## AuPdZn2 (space group Fm-3m), (110) surface, 8.8 Å film
LDA results
workfunction: 4.8 eV

## tetragonal Zr₂Ga (space group I4/mcm, No. 140), (101) face, 10.5 Å film
PBE results
workfunction: 3.6 eV

## tetragonal VAu₄ (space group I4/m, No. 87), (110) face, 9.1 Å film
PBEsol results
workfunction: 5.0 eV

## Ti₃SnS₈, niobium incorporated on the titanium sublattice in a sheet, 1 in 9
PBE results
workfunction: 5.7 eV

## B20 cobalt monogermanide (space group P2₁3, No. 198), (001) face, 6.9 Å film
PBE results
remark: doubtful
workfunction: 4.5 eV

## yttrium monochloride, sulfur incorporated on the chlorine sublattice in a sheet, 12.5% S
r2SCAN results
remark: doubtful
workfunction: 4.1 eV

## iridium, (111) face, 11.2 Å film
BLYP results
workfunction: 5.2 eV
expt.: work function 5.7 eV (fcc, (111) face)

## tetragonal NiIn₂ (space group I4/mcm, No. 140), (101) face, 4.2 Å film
PBE results
workfunction: 4.1 eV

## TiW6 (space group C2/m), (110) surface, 4.3 Å film
PBEsol results
workfunction: 4.6 eV

## BiCuSeO (space group P4/nmm), (100) surface, 5.9 Å film
PBE results
workfunction: 4.0 eV

## In4AlP2As3 (space group C2), (100) surface, 4.7 Å film
PBE results
workfunction: 4.1 eV

## titanium(III) nitride, (110) face, 7.4 Å film
WC results
workfunction: 2.9 eV
expt.: TiN (Fm-3m): work function 3.75 eV